Computed values

Na2BiSbS3Te (space group Cm), 3 + 3 superlattice | DFT (LDA) | volume per atom: 24.3 Å³/atom
IrPd (space group P4/mmm), 1 + 1 superlattice | DFT-r2SCAN | formation enthalpy: 0.19 eV per atom
InBNSb (space group R3m) | PBE+D3(BJ) (remark: doubtful: it includes the strain energy of another functional's geometry) | formation enthalpy: 0.10 eV per atom
WSSe, two-dimensional crystal | PBE+D3(BJ) (remark: doubtful) | VBM depth below vacuum: 5.03 eV
zinc-blende GaP (space group F-43m) | PET-OMat-S+D3(BJ) (machine-learned potential) | empirical Vickers hardness estimate: 7.732 GPa | longitudinal wave speed cL in a polycrystal: 6.024 km s⁻¹ | transverse elastic wave velocity in the polycrystal: 3.515 km s⁻¹ | Debye temperature ΘD from the average sound velocity: 426.4 K [measured: Knoop hardness 8.34 GPa, longitudinal speed of sound 6.32 km/s (298 K), transverse speed of sound 3.75 km/s, Debye temperature 446 K (300 K)]
HfSnGeSiO8 (space group I-4), 1 + 1 superlattice | RPBE (remark: doubtful) | harmonic mean of the directional hole effective masses: 1.410 m0
Zr2Ti2NbWN6 (space group P3m1), 2 + 2 superlattice | DFT-r2SCAN | volume per atom: 10.6 Å³/atom
InSe (indium monoselenide), two-dimensional crystal, two layers, turned 180°, Se over a hollow | PBE+D3 | VBM depth below vacuum: 5.60 eV
RuIr (space group P4/mmm), 3 + 3 superlattice | DFT-PBE | volume per atom: 14.2 Å³/atom
Ta2W2GeSi7 (space group Pm), 2 + 2 superlattice | SevenNet-l3i5 (machine-learned potential) | formation enthalpy: -0.34 eV per atom
PtNiGeSi (space group Pm) | DFT-PBEsol | formation enthalpy: -0.55 eV per atom
niobium molybdenum sulfide NbMoS4 (space group P-6m2) | DFT (LDA) (remark: doubtful) | electronic density of states near the Fermi level (within about 0.4 eV): 0.362 states/eV per atom
ZrSSe, two-dimensional crystal, two layers, turned 180°, Se over S | DFT-HSE06 (remark: doubtful) | electron affinity (EA): 4.98 eV
intermetallic MnCoPt3Ni3 (space group Pmmm), 2 + 2 superlattice | DFT-PBE | electronic density of states near the Fermi level (within about 0.4 eV): 1.124 states/eV per atom | spin polarization ratio near the Fermi energy: -29.88 % | maximum site-projected spin moment: 3.404 μ_B
WGeSi (space group I4mm) | DFT (LDA) | volume per atom: 14.0 Å³/atom
titanium molybdenum selenide TiMoSe4 (space group P-6m2) | PBE+D3(BJ) | theoretical density: 6.269 g/cm3 | mean NN distance: 2.540 angstrom | lattice parameter a: 3.356 angstrom | unit-cell parameter c: 12.49 angstrom | average distance between Se and its 3 nearest neighbours: 2.540 angstrom
Ta2AsP (space group Imm2) | MACE-MPA-0 (machine-learned potential) | formation enthalpy: -0.68 eV per atom
Cd2ZnHgSe2Te2 (space group Pm), 1 + 1 superlattice | mBJ | harmonic mean of the directional hole effective masses: 0.264 m0
L10 NiPd (space group P4/mmm), 1 + 1 superlattice | RPBE | electronic density of states near the Fermi level (within about 0.4 eV): 1.514 states/eV per atom | spin polarization ratio near the Fermi energy: -65.79 % | maximum site-projected spin moment: 0.875 μ_B
Eu4SeSTe2 (space group P4/mmm), 1 + 1 superlattice | DFT-PBEsol | formation enthalpy: -1.86 eV per atom
intermetallic HfZrV2Re2 (space group Imm2), 1 + 1 superlattice | PET-OMAD-S (machine-learned potential) | bulk modulus: 182 GPa
Mg3Sb2P4 (space group P-43m) | DFT-r2SCAN | lattice parameter a: 6.126 angstrom | theoretical density: 3.180 g/cm3 | mean NN distance: 2.637 angstrom | average distance between P and its 5 nearest neighbours: 2.647 angstrom
MgCd2ZnTe4 (space group Cm) | DFT-PBE | lattice parameter a: 15.19 angstrom | lattice parameter b: 4.578 angstrom | unit-cell parameter c: 7.955 angstrom | theoretical density: 5.027 g/cm3 | mean NN distance: 2.762 angstrom | lattice angle β of the conventional cell: 99.93 °
tin zinc selenide SnZnSe2, two-dimensional crystal, two layers, turned 180°, Se over Se | PBE+D3(BJ) (remark: doubtful) | VBM depth below vacuum: 6.15 eV